NaLi4NBr2 (R-3m, #166); HSE06; computed widest gap in the density of states around EF: 2.519 eV; computed highest occupied to lowest unoccupied eigenvalue gap: 2.519 eV
chalcopyrite CuBS2, Sb-on-Cu substitution, substituted fraction x = 1/8; HSE06 (remark: doubtful); computed widest gap in the density of states around EF: 0.819 eV; vs experiment: CuBS2 (I-42d): optical gap 3.61 eV (at an unstated temperature, by diffuse reflectance, on a powder)